Calculated properties

theta-Al2O3 [C2/m] | rigid-ion Morse (force field) | VRH shear modulus G 94.02 GPa | Young's modulus (Voigt–Reuss–Hill average) 246.7 GPa | Poisson's ratio (Hill) 0.312 | longitudinal sound speed in the polycrystalline material 9.521 km s⁻¹ | isotropic aggregate V<sub>S</sub> 4.980 km s⁻¹ | Debye temperature (elastic) 799.4 K; vs experiment: Al2O3 (phase not stated): shear modulus 162 GPa, Young's modulus 380 GPa (whisker), longitudinal speed of sound 10.84 km/s (293 K), transverse speed of sound 6110 m/s (ceramic, 99.9% pure, acoustic microscopy pulse echo), Debye temperature 923 K; Al2O3 (α, R-3c): Poisson's ratio 0.27 (ceramic, ~99% pure)
ZrTaSi2 [P21/m] | PET-MAD-S 1.6 (machine-learned potential) | VRH shear modulus G 103.2 GPa | Young's modulus (Voigt–Reuss–Hill average) 256.3 GPa
Y<sub>2</sub>RhZn [P4/mmm] | MACE-MPA-0 (machine-learned potential) | VRH shear modulus G 33.99 GPa | Young's modulus (Voigt–Reuss–Hill average) 89.25 GPa | elastic constant C<sub>11</sub> 125.5 GPa | elastic constant C<sub>12</sub> 62.00 GPa | elastic constant C<sub>13</sub> 57.93 GPa | elastic constant C<sub>33</sub> 110.6 GPa
HfTi3Si8 [C222] | SevenNet-l3i5 (machine-learned potential) | VRH shear modulus G 64.00 GPa | Young's modulus (Voigt–Reuss–Hill average) 168.4 GPa | Poisson's ratio (Hill) 0.316 | longitudinal sound speed in the polycrystalline material 6.784 km s⁻¹ | isotropic aggregate V<sub>S</sub> 3.519 km s⁻¹ | Debye temperature (elastic) 479.4 K
Ga2AlAs3 [P3m1] | MACE-MPA-0+D3(BJ) (machine-learned potential) | VRH shear modulus G 36.40 GPa | Young's modulus (Voigt–Reuss–Hill average) 94.70 GPa | elastic constant C<sub>11</sub> 138.1 GPa | elastic constant C<sub>12</sub> 56.36 GPa | elastic constant C<sub>13</sub> 45.24 GPa | elastic constant C<sub>33</sub> 143.4 GPa
bct Si [I4/mmm] | PET-OMAD-S (machine-learned potential) | VRH shear modulus G 35.58 GPa | Young's modulus (Voigt–Reuss–Hill average) 93.37 GPa | elastic constant C<sub>11</sub> 111.7 GPa | elastic constant C<sub>12</sub> 72.28 GPa | elastic constant C<sub>13</sub> 52.72 GPa | elastic constant C<sub>33</sub> 172.4 GPa; vs experiment: Si (Fd-3m): shear modulus 65 GPa, Young's modulus 169 GPa (along cantilever length)
InGaP2 [P-4m2], on the lattice of InGaAs2 | PET-MAD-S 1.6+D3(BJ) (machine-learned potential) | VRH shear modulus G 37.20 GPa | Young's modulus (Voigt–Reuss–Hill average) 87.70 GPa | elastic constant C<sub>11</sub> 99.66 GPa | elastic constant C<sub>12</sub> 7.65 GPa | elastic constant C<sub>13</sub> 28.08 GPa | elastic constant C<sub>33</sub> 82.79 GPa
TiW<sub>3</sub>CN<sub>3</sub> [P3m1] | PET-OMat-S (machine-learned potential) | VRH shear modulus G 187.5 GPa | Young's modulus (Voigt–Reuss–Hill average) 472.3 GPa | elastic constant C<sub>11</sub> 579.2 GPa | elastic constant C<sub>12</sub> 224.3 GPa | elastic constant C<sub>13</sub> 167.9 GPa | elastic constant C<sub>33</sub> 667.2 GPa
cubic rhenium(VI) oxide [Pm-3m] | PET-MAD-S 1.6 (machine-learned potential) | VRH shear modulus G 130.9 GPa | Young's modulus (Voigt–Reuss–Hill average) 335.3 GPa | elastic constant C<sub>11</sub> 619.4 GPa | elastic constant C<sub>12</sub> 72.98 GPa | elastic constant C<sub>44</sub> 76.02 GPa | Poisson's ratio (Hill) 0.281; vs experiment: shear modulus 125.76 GPa (cubic, 293 K, Hill average from single-crystal elastic constants, resonance), C11 570 GPa (ReO3 type, single crystal, 303 K, free vibration resonance), C12 7 GPa (ReO3 type, single crystal, 303 K, free vibration resonance), C44 68 GPa (ReO3 type, single crystal, 303 K, free vibration resonance), Poisson's ratio 0.235 (cubic, 293 K, Hill average from single-crystal elastic constants, resonance)
LiGaF4 [P-43m] | PBE | VRH shear modulus G 13.34 GPa | Young's modulus (Voigt–Reuss–Hill average) 36.05 GPa | elastic constant C<sub>11</sub> 46.24 GPa | elastic constant C<sub>12</sub> 37.57 GPa | elastic constant C<sub>44</sub> 27.01 GPa
Cd<sub>2</sub>Zn<sub>2</sub>S<sub>3</sub>Se [P3m1] | Stillinger-Weber (force field) | VRH shear modulus G 36.61 GPa | Young's modulus (Voigt–Reuss–Hill average) 94.28 GPa | elastic constant C<sub>11</sub> 125.5 GPa | elastic constant C<sub>12</sub> 50.13 GPa | elastic constant C<sub>13</sub> 45.71 GPa | elastic constant C<sub>33</sub> 131.6 GPa
Zr2SnGeO8 [I-42m] | PBE | VRH shear modulus G 60.65 GPa | Young's modulus (Voigt–Reuss–Hill average) 164.1 GPa | elastic constant C<sub>11</sub> 353.1 GPa | elastic constant C<sub>12</sub> 150.8 GPa | elastic constant C<sub>13</sub> 107.0 GPa
Gd<sub>2</sub>SeP [R-3m] | SevenNet-l3i5 (machine-learned potential) | VRH shear modulus G 41.17 GPa | Young's modulus (Voigt–Reuss–Hill average) 103.0 GPa | Poisson's ratio (Hill) 0.251 | longitudinal sound speed in the polycrystalline material 4.148 km s⁻¹ | isotropic aggregate V<sub>S</sub> 2.390 km s⁻¹ | Debye temperature (elastic) 272.2 K
hcp Zn [P63/mmc] | PET-OMAD-S (machine-learned potential) | VRH shear modulus G 16.56 GPa | Young's modulus (Voigt–Reuss–Hill average) 46.87 GPa | elastic constant C<sub>11</sub> 112.2 GPa | elastic constant C<sub>12</sub> 90.90 GPa | elastic constant C<sub>13</sub> 79.37 GPa | elastic constant C<sub>33</sub> 107.8 GPa; vs experiment: shear modulus 39.4 GPa (hcp, polycrystal), Young's modulus 100 GPa (298 K), C11 159 GPa (hexagonal, single crystal, 298 K), C12 34 GPa (hexagonal, single crystal, 298 K, adiabatic), C13 53 GPa (single crystal, 300 K), C33 63.47 GPa (single crystal, 295 K)
TaSiC<sub>2</sub> [P6<sub>3</sub>mc] | PET-OMAD-S (machine-learned potential) | VRH shear modulus G 87.20 GPa | Young's modulus (Voigt–Reuss–Hill average) 228.8 GPa | elastic constant C<sub>11</sub> 346.9 GPa | elastic constant C<sub>12</sub> 111.3 GPa | elastic constant C<sub>13</sub> 129.7 GPa | elastic constant C<sub>33</sub> 396.2 GPa
Al<sub>7</sub>P<sub>6</sub>As [Cm] | PBEsol | VRH shear modulus G 44.80 GPa | Young's modulus (Voigt–Reuss–Hill average) 114.3 GPa | Poisson's ratio (Hill) 0.275 | hardness (Vickers, empirical estimate) 6.765 GPa | longitudinal sound speed in the polycrystalline material 7.503 km s⁻¹